Calculated properties

ordered Hg₂SnS₂Te₀.₅Se₀.₅ (Amm2) by PET-OMAD-S (machine-learned potential) (remark: without LO-TO splitting) -> highest-frequency Γ mode without LO–TO splitting 233 cm⁻¹
Hg2 Mg1 Se2 Te1 (Immm) by WC (remark: without LO-TO splitting) -> highest-frequency Γ mode without LO–TO splitting 226 cm⁻¹
ordered HgTe₀.₇₅Se₀.₂₅ (P-43m), on the lattice of Cd4Te3Se by PET-OMat-S+D3(BJ) (machine-learned potential) (remark: without LO-TO splitting) -> highest-frequency Γ mode without LO–TO splitting 154 cm⁻¹
Ge7 Pb1 (P3m1) by PET-OMAD-S (machine-learned potential) (remark: without LO-TO splitting) -> highest-frequency Γ mode without LO–TO splitting 267 cm⁻¹
Al1 Ga2 P3 (I-4m2), -0.75% biaxial strain in the (001) plane by GFN1-xTB (tight binding) (remark: without LO-TO splitting) -> highest-frequency Γ mode without LO–TO splitting 391 cm⁻¹
CdCl2-type nickel dichloride, +2% biaxial strain in the (0001) plane, other dimensions held by r2SCAN+rVV10 (remark: without LO-TO splitting) -> highest-frequency Γ mode without LO–TO splitting 267 cm⁻¹
ordered Sn₀.₂₅Si₀.₇₅ (R3m) by PBEsol (remark: without LO-TO splitting) -> highest-frequency Γ mode without LO–TO splitting 465 cm⁻¹
CdZnS2 (P-4m2), -1.5% uniaxial strain along [100] by Stillinger-Weber (force field) (remark: without LO-TO splitting) -> highest-frequency Γ mode without LO–TO splitting 454 cm⁻¹
TaIrCo2 (P4/mmm) by PBEsol (remark: without LO-TO splitting) -> highest-frequency Γ mode without LO–TO splitting 245 cm⁻¹
B1 Br4 In1 S1 (F-43m) by PBE (remark: without LO-TO splitting) -> highest-frequency Γ mode without LO–TO splitting 566 cm⁻¹
Ge10 Si1 Sn1 (Pm) by PET-OMAD-S (machine-learned potential) (remark: without LO-TO splitting) -> highest-frequency Γ mode without LO–TO splitting 370 cm⁻¹
C3 Si2 Zr5 (R-3m) by PET-OMat-S (machine-learned potential) (remark: without LO-TO splitting) -> highest-frequency Γ mode without LO–TO splitting 590 cm⁻¹
F1 H7 Mg4 (Amm2), -1% uniaxial strain along [010] by PBEsol (remark: without LO-TO splitting) -> highest-frequency Γ mode without LO–TO splitting 1488 cm⁻¹
B2 N1 P1 (R3m), +0.8% uniaxial strain along [0001] by PET-MAD-S 1.6 (machine-learned potential) (remark: without LO-TO splitting) -> highest-frequency Γ mode without LO–TO splitting 994 cm⁻¹
ordered Ge₀.₂₅Si₀.₇₅ (P3m1), -0.8% uniaxial strain along [0001] by Tersoff (force field) (remark: without LO-TO splitting) -> highest-frequency Γ mode without LO–TO splitting 520 cm⁻¹ [expt.: Ge0.25Si0.75 (diamond-type random alloy, Fd-3m): highest zone-centre phonon 502 cm⁻¹ (film, 300 K, Raman scattering)]
ordered Ge₀.₂Si₀.₈C (P3m1) by GFN1-xTB (tight binding) (remark: without LO-TO splitting) -> highest-frequency Γ mode without LO–TO splitting 772 cm⁻¹